DFT results

crystal	symmetry	case	functional	result	observed
rhombohedral SbI3	R-3	sheet, 2 layers	HSE06	theoretical electronic band gap 2.71 eV	bulk SbI3 (R-3): band gap 2.1 eV (single crystal, 295 K, optical absorption)
rhombohedral BiI3	R-3	-	rev-vdW-DF2	theoretical min. direct gap 2.327 eV	smallest direct gap 1.96 eV (single crystal, spectroscopic ellipsometry)